Computed values

crystal & symmetry & system & lab value & functional & result \\
\hline
monoclinic Al1 Ga3 In2 Sb6 & Cm & - & - & PBEsol & mean Sb-site bond distance (CN = 4) 2.712 angstrom \\
tetragonal Bi1 Sb1 Tl2 & P4mm & on the lattice of In2SbBi & - & vdW-DF2 & DOS near EF (about ±0.2 eV) 0.448 states/eV per atom; Fermi-surface average of vF 6.254 10⁵ m/s \\
β-Si₃N₄ & - & started as P63 & - & AM05 & structural energy difference relative to the P63/m form 0.00 meV atom⁻¹ \\
hexagonal Mo1 S4 Sn1 & P6̄m2 & - & - & PBE+D3(BJ) & a-axis length 3.367 angstrom; unit cell dimension c 11.88 angstrom; density ρ 4.884 g/cm3; average nearest-neighbor distance 2.500 angstrom \\
tetragonal Al1 La1 O4 Pb1 & I4mm & - & - & r2SCAN & Voigt–Reuss–Hill shear modulus 55.92 GPa; E_Hill 150.0 GPa; elastic modulus C11 254.9 GPa; elastic modulus C12 107.7 GPa; elastic modulus C13 120.6 GPa \\
tetragonal Ge2 Si1 Sn1 & P4̄m2 & - & - & PBE & E_form 0.07 eV atom⁻¹ \\
cubic Al1 Cr4 Cu1 S8 & F4̄3m & at 6 GPa & Al1 Cr4 Cu1 S8 (F-43m) at ambient pressure: a = 9.941 Å (300 K, synchrotron powder XRD) & PBE & a-axis length 9.773 angstrom; density ρ 3.949 g/cm3; average nearest-neighbor distance 2.273 angstrom; shortest S–neighbor distance in the first coordination shell 2.248 angstrom; longest S–neighbour distance in the first coordination sphere 2.404 angstrom; volumetric strain -5.581 % \\
monoclinic O6 Pb2 Sn1 Ti1 & P2₁/c & +3% biaxial strain in the (001) plane & - & HSE03 & theoretical minimum vertical band gap 2.519 eV \\
orthorhombic Ge1 O2 Zn1 & Cmc2₁ & on the lattice of SnGeO2 & - & HSE06@PBE & theoretical band gap Eg 1.70 eV \\
monoclinic Al1 Ga1 N2 & Pm & - & - & MACE-MPA-0 (machine-learned potential) & volume 11.2 Å³ per atom \\
trigonal Al3 As5 Ga3 Sb1 & P3m1 & - & - & PBEsol & bulk modulus B0 66 GPa \\
trigonal Se1 Sn1 Te1 Zn1 & P3m1 & - & - & PBE & me* 0.40 m₀ \\